compound & symmetry & case & functional & result & measured \\
\hline
tetragonal B$_3$N$_2$P & No. 119 & +1.5% biaxial strain in the (110) plane & PET-MAD-S 1.6 (machine-learned potential) & volume per atom 7.8 A^3/atom & - \\
rhombohedral MgB & No. 166 & - & r²SCAN & DOS within ~0.2 eV of E$_F$ 0.214 states/eV per atom; Fermi-surface average of v$_F$ 7.357 10⁵ m/s; G$_{Hill}$ 65.22 GPa; VRH-averaged elastic modulus E 159.5 GPa; C11 292.5 GPa; C12 30.95 GPa & - \\
orthorhombic GaB$_3$Sb$_3$As & No. 25 & - & PET-MAD-S 1.6 (machine-learned potential) & lowest zone-centre optic mode frequency (negative when imaginary) 89.59 cm^-1 & - \\
trigonal Ni$_4$Cu$_3$Ge$_2$ & No. 164 & - & MACE-MPA-0 (machine-learned potential) & C44 36.73 GPa; polycrystalline Poisson's ratio ν (Hill average) 0.409; longitudinal sound velocity v$_l$ (polycrystalline) 4.787 km/s; transverse elastic wave velocity in the polycrystal 1.877 km/s; Debye temperature from elastic constants 277.9 K & - \\
ferroelectric NaNO$_2$ & - & at 2.5 GPa & AM05 & computed energy gap 2.26 eV & NaNO2 (Imm2) at ambient pressure: optical gap = 3.14 eV (single crystal, 298 K, approximate, optical absorption edge) \\
NiAs-type SnIr & - & at 3 GPa & optB86b-vdW & volume per atom 19.3 A^3/atom & SnIr (P63/mmc) at ambient pressure: volume = 19.05 Å³/atom (diffraction) \\
hexagonal Mo$_4$B$_2$SnGe & No. 187 & - & r2SCAN-L & enthalpy of formation -0.15 eV per atom & - \\
tetragonal Zn$_2$MgBeTe$_4$ & No. 111 & - & MACE-MPA-0 (machine-learned potential) & volume per atom 29.1 A^3/atom & - \\
Pt3Ag2 & P-3m1 & - & MS0 & enthalpy of formation 0.01 eV per atom & - \\
B3P2Sb & Imm2 & +3.6% uniaxial strain along [100], other dimensions held & HSE06 & computed energy gap 1.22 eV & - \\
tetragonal Mo$_2$Ta$_3$ & No. 139 & - & LDA+SOC & DOS within ~0.2 eV of E$_F$ 0.856 states/eV per atom & - \\
orthorhombic CuIrMg$_2$N$_2$ & No. 47 & - & r²SCAN & calculated density 6.856 g/cm3; mean distance to the closest neighbouring atom 1.989 Å; lattice constant a 3.627 Å; unit-cell parameter b 3.649 Å; c 6.082 Å; mean bond length between the Mg site and its 4 nearest neighbours 2.371 Å & - \\